[HISS] MoB in I41/amd: computed band gap = 0.0 eV [measured: band gap = 0 eV (α, metallic, no gap)]
[r2SCAN] Pb5Zn2Se2Te5 in R3m, No. 160: mean electron effective mass = 0.22 electron masses
[PBEsol] Ag2ZnBr2I2 in P1, No. 1: volume = 31 Å³ per atom
[MACE-MPA-0 (machine-learned potential)] La4AgPdSn8 in Cm, No. 8 (remark: without LO-TO splitting): highest zone-center phonon frequency = 198 cm⁻¹
[r2SCAN] willemite-II Si3N4, biaxial ε∥ = +0.5%, (001) plane (remark: doubtful): hole mass (harmonic mean over directions) = 1.332 m_e
[MS2] Mg2Ni3Si Laves phase: computed band gap = 0.0 eV
[r2SCAN+rVV10] HfRuFeGe in F-43m, No. 216: formation energy = -0.4 eV per atom
[HSE06@PBE] InGaSSe, 2D slab, ε_biax = -0.75% in plane: ionization potential = 5.9 eV
[PBEsol] Au5AgSb in P4/mmm, -1.5% biaxial strain in the (100) plane: volume = 19 Å³ per atom
[PBEsol] Cs3RbO2 in P-4m2: computed band gap = 1.7 eV
[LDA] Ti2Ir2Zn in P4/mbm, No. 127, fixed Hf2Ir2Zn cell: density of states within about 0.2 eV of the Fermi level = 0.819 states/eV per atom
[PBE0] Pb3SnS4 in Cmmm, No. 65, at a pressure of 1.5 GPa (remark: doubtful: the run may have ended in a false, metastable or unconverged electronic or spin state): computed smallest direct gap = 0.507 eV
[PET-OMat-S (machine-learned potential)] Sn3Pb4SeTe6 in C2/m (remark: without LO-TO splitting): highest zone-center phonon frequency = 114 cm⁻¹
[r2SCAN] CrFeIr2 in Pmmm, No. 47: Poisson's ratio (Hill average) = 0.296, longitudinal speed of sound in a polycrystal = 5.028 km/s, transverse speed of sound in a polycrystal = 2.707 km/s, elastic Debye temperature = 377.5 K
[HSE03] TaPt6Ga in P4/mmm, No. 123: computed band gap = 0.0 eV
[DD-r2SCANH] CO2 in P4_2/mnm, No. 136, at a pressure of 2 GPa: computed band gap = 11.6 eV
[MS-B86bl] MgY in Pm-3m, No. 221, fixed MgLa cell: density of states within about 0.2 eV of the Fermi level = 1.198 states/eV per atom, mean Fermi velocity = 3.504 10⁵ m/s
[HSE06+D3(BJ)] HfPt2S3Se3 in P3m1, No. 156: computed band gap = 0.9 eV
[HSE06] ZnPbTi4N2 in P-6m2, No. 187, biaxial ε∥ = -0.8%, (0001) plane: computed band gap = 0.0 eV
[AM05] CoIr2Ge4 in C2/m, No. 12 (remark: doubtful: it includes the strain energy of another functional's geometry): formation energy = -0.3 eV per atom
[HSE06+D3] C22F14 in C2/m, No. 12, at a pressure of 8 GPa: computed band gap = 2.9 eV [measured: C22F14 (P21/c): optical gap = 1.78 eV (film, spectroscopic ellipsometry)]
[PBEsol+DMFT] Rh2Co in C2/m, No. 12, +1.5% axial strain along [010] at fixed cross-section: largest lasting moment of a d shell in the paramagnet = 1.012 μB, largest instantaneous moment of a d shell = 1.750 μB, mass enhancement of the quasiparticles = 1.957
[PET-OMAD-S (machine-learned potential)] Ga4In3N7 in R3m: volume = 13 Å³ per atom
[optB86b-vdW] Ru7Al in Fm-3m, No. 225: computed band gap = 0.0 eV